Computed values

Formula & Symmetry & System & Method & Remark & Result & measured \\
\hline
CsKPdH$_{6}$ & F-43m & - & DFT (PBEsol) & - & volume 17.4 Å³/atom & - \\
G-phase MnAl$_{12}$ & - & Zn substituting for Al (ZnAl), 1 out of 24 & r2SCAN+rVV10 & - & density of states within about 0.4 eV of the Fermi level 0.292 states/eV per atom & - \\
Ti$_{2}$ZrMoSe$_{3}$S$_{5}$ & Cm & - & rVV10 & - & volume 21.4 Å³/atom & - \\
TiSn$_{2}$S$_{6}$ & - & Sc substituting for Ti (ScTi) in a sheet, 1 out of 4 & DFT (LDA) & - & computed widest gap near the Fermi level 0.342 eV; computed gap between filled and empty levels 0.000 eV & - \\
L21 FeCo$_{2}$Ga & - & (110) face, 4.0-Å-thick slab & hybrid DFT (HSE06) & - & net moment 1.66 μB/atom & - \\
In5N2P2Sb & I-4m2 & (100) surface, 7.8 Å film & vdW-DF3-opt2 & - & density of states within about 0.2 eV of the Fermi level 0.111 states/eV per atom & - \\
ordered Rb$_{0.8}$K$_{0.2}$I & Immm & neutral H interstitial defect (H$_{i}$), periodic cell with 30 atoms & DFT (PBEsol) & doubtful: two programs disagree under PBEsol & largest spin moment on one atom 0.538 μB & - \\
CoNiAs & F-43m & - & rev-vdW-DF2 & - & density of states within about 0.4 eV of the Fermi level 0.724 states/eV per atom & - \\
ZrPtSSe3 & Cm & - & r2SCAN+D3(BJ) & - & energy of formation -0.96 eV/atom & - \\
NbMo$_{3}$ & R-3m & (0001) face, 5.5-Å-thick slab & DFT (PBEsol) & - & density of states within about 0.2 eV of the Fermi level 1.129 states/eV per atom & - \\
cesium manganese tribromide & P6$_{3}$/mmc & (10-10) face, 6.5-Å-thick slab & r2SCAN+rVV10 & not the ground state; doubtful: it includes the strain energy of another functional's geometry & surface energy 0.17 J/m2 & - \\
RbAgAu2Se2 & C2/m & - & SG4 & - & volume 28.8 Å³/atom & - \\
CaMg$_{5}$As$_{4}$ & P-3m1 & - & hybrid DFT (HSE06) & - & volume 22.3 Å³/atom & - \\
MoCu$_{4}$ & I4/mmm & (110) face, 7.2-Å-thick slab & SG4 & doubtful: it includes the strain energy of another functional's geometry & surface energy 2.17 J/m2 & - \\
Rh3Ni4 & - & (001) film, about 12 Å thick ({100} on the underlying cubic axes), with Ir for the outermost Rh & DFT (LDA) & - & net moment 0.24 μB/atom & - \\
AgCu2Al4 & R-3m & Hg substituting for Al (next to 12 Al), 1 in 16 & DFT (r2SCAN) & - & density of states within about 0.4 eV of the Fermi level 0.260 states/eV per atom & - \\
FeAsTe & P2$_{1}$/c & (110) face, 8.2-Å-thick slab & DFT (PBEsol) & - & net moment 0.09 μB/atom & - \\
Ti$_{3}$Rh$_{6}$Sn$_{2}$Ge & Immm & - & DFT (r2SCAN) & - & density of states within about 0.4 eV of the Fermi level 0.487 states/eV per atom; shear modulus (Hill average) 75.50 GPa; Young's modulus (Hill average) 201.7 GPa; energy of mixing from TiRh2Sn and TiRh2Ge in the I4/mmm structure 1.571 meV/atom; Poisson's ratio (Hill average) 0.336; longitudinal speed of sound in a polycrystal 5.565 km/s & - \\
TiFeP & P-62m & S substituting for P (SP) (next to 3 Fe and 6 Ti), 1 out of 9 & MS-B86bl & - & density of states within about 0.4 eV of the Fermi level 0.636 states/eV per atom & - \\
PbCdSn$_{2}$Se$_{2}$S$_{2}$ & C2/m & - & MS-PBEl & - & volume 25.8 Å³/atom & - \\
CrSeI & P2$_{1}$/m & Sb substituting for Se (SbSe), 1 out of 8 & LAK & doubtful: it includes the strain energy of another functional's geometry & substitution energy 2.29 eV & - \\
MgMnCu$_{2}$S$_{4}$ & I-42m & (100) face, 5.3-Å-thick slab & PET-OMat-S (machine-learned potential) & - & surface energy 0.82 J/m2 & - \\
InNiO$_{3}$ & R3c & - & DFT (r2SCAN) & - & lattice constant a 5.208 Å; lattice constant c 13.44 Å; density 6.992 g/cm³; mean distance to the nearest neighbour 1.977 Å; mean distance from In to its 6 nearest neighbours 2.186 Å & - \\
distrontium cuprate & Immm & - & MACE-MPA-0 (machine-learned potential) & - & volume 14.9 Å³/atom & volume 14.54 Å³/atom (diffraction) \\
Mo3VSe8 & P-6m2 & - & DFT (r2SCAN) & doubtful: the average over energy may be far from the value at the Fermi level itself, and can even change the other way & density of states within about 0.4 eV of the Fermi level 0.116 states/eV per atom; spin polarisation near the Fermi level -18.62 % & - \\
LuNi & - & (010)-oriented film, thickness ≈ 8 Å, La substituted for the outermost Lu & hybrid DFT (HSE06) & - & computed band gap 0.00 eV & - \\
Y2WO6 & P42/mnm & Sr substituting for Y, 1 in 8 & MS2 & doubtful: the cells may be in different spin or electronic states, so their differences needn't come from the stated change & computed widest gap near the Fermi level 2.675 eV & - \\
Mg$_{3}$ZnN & Pm-3m & - & hybrid DFT (HSE06) & - & density of states within about 0.4 eV of the Fermi level 0.258 states/eV per atom; shear modulus (Hill average) 50.49 GPa; Young's modulus (Hill average) 123.8 GPa; elastic constant C11 127.7 GPa; elastic constant C12 48.96 GPa; elastic constant C44 59.63 GPa & - \\
BaPdGa & P2$_{1}$3 & (001) face, 10.2-Å-thick slab & DFT (LDA) & - & work function 2.47 eV & - \\
copper(II) sulfate & P-42c & (101) face, 3.9-Å-thick slab & HSEsol & - & net moment 0.17 μB/atom & - \\
Ba$_{2}$RhPdGa & P4/nmm & (101) face, 8.5-Å-thick slab & HSE12 & - & computed band gap 0.00 eV & - \\
Li$_{2}$CuRhO$_{4}$ & P2/m & neutral Li antisite on the Rh site (LiRh), 32 atoms per supercell, pure elements as reference & AM05 & doubtful: it includes the strain energy of another functional's geometry & defect formation energy -0.73 eV & - \\